DFT results

According to LDA (VWN), rock salt tin arsenide ([110]–[001] shear strain: +1.2%) (remark: doubtful) has a density of states within about 0.2 eV of the Fermi level of 0.332 states/eV per atom. According to DFT (PBE), WTa5N3 (No. 8) ((100) plane strained biaxially by -2%) has a density of states within about 0.2 eV of the Fermi level of 0.435 states/eV per atom, an energy relative to the unstrained cell of 19.10 meV/atom and a mean in-plane stress, positive in tension of -11.51 GPa. According to vdW-DF-cx, Sn2MgCaLi4 (No. 166) has a density of states within about 0.2 eV of the Fermi level of 0.132 states/eV per atom. According to DFT (PBEsol), ε-zirconium dihydride has a density of states within about 0.2 eV of the Fermi level of 0.217 states/eV per atom, a mean Fermi velocity of 4.172 10⁵ m/s, a Drude plasma energy (mean over directions) of 3.619 eV, a Drude plasma energy (in the basal plane) of 3.555 eV, a Drude plasma energy (along c) of 3.745 eV and a resistivity times mean free path, ρλ (mean over directions) of 19.54 10⁻¹⁶ Ω m². At the DFT (PBEsol) level, Bi2Sb2P3Br3 (Cm) (on the lattice of Bi2Sb2P3I3) shows a density of states within about 0.2 eV of the Fermi level of 0.306 states/eV per atom. At the DFT (PBE) level, TiOHCl (No. 25) shows a density of states within about 0.2 eV of the Fermi level of 0.384 states/eV per atom, a mean Fermi velocity of 2.362 10⁵ m/s, a spin polarisation near the Fermi level of -3.63 % and a largest spin moment on one atom of 0.717 μB. According to DFT (r2SCAN), PtAg3 (Pm-3m) has a density of states within about 0.2 eV of the Fermi level of 0.290 states/eV per atom and a mean Fermi velocity of 9.726 10⁵ m/s. At the WC level, B2 AlRu (Pm-3m) shows a density of states within about 0.2 eV of the Fermi level of 0.793 states/eV per atom and a mean Fermi velocity of 5.562 10⁵ m/s. According to PBE+D3(BJ), a 2D form of Zr4SSeTe6 has a density of states within about 0.2 eV of the Fermi level of 0.243 states/eV per atom. At the DFT (LDA) level, SnSiGe2 (No. 160) (biaxially strained by +3% in the (0001) plane, cell otherwise fixed) shows a density of states within about 0.2 eV of the Fermi level of 0.039 states/eV per atom, an energy relative to the unstrained cell of 20.82 meV/atom and a mean in-plane stress, positive in tension of 4.345 GPa. According to DFT (PBE), hcp lithium has a density of states within about 0.2 eV of the Fermi level of 0.487 states/eV per atom, a Drude plasma energy (mean over directions) of 6.559 eV, a Drude plasma energy (in the basal plane) of 6.519 eV, a Drude plasma energy (along c) of 6.637 eV, a resistivity times mean free path, ρλ (mean over directions) of 9.567 10⁻¹⁶ Ω m² and a resistivity times mean free path, ρλ (in the basal plane) of 9.584 10⁻¹⁶ Ω m². Measurements on Li (Im-3m) find a plasma energy of 6.4 eV (by fitting optical data) and a plasma energy of 6.4 eV (Drude fit to optical data). According to DFT (PBE), InPN2 (No. 156) has a density of states within about 0.2 eV of the Fermi level of 0.229 states/eV per atom and a mean Fermi velocity of 5.057 10⁵ m/s.